Task: estimate the SevenNet-0 (machine-learned potential) result for MnS (space group Fm-3m, cubic) (remark: not the ground state).
Answer: atomic volume 16.8 Å³ per atom
Experimentally, MnS (Fm-3m) has a volume of 17.82 Å³/atom (diffraction).

Q: What does r2SCAN+rVV10 give for Mg5S4Te (100) (space group I-4m2, tetragonal) (4.1 Å thin film)?
A: The calculated Eg is 1.63 eV.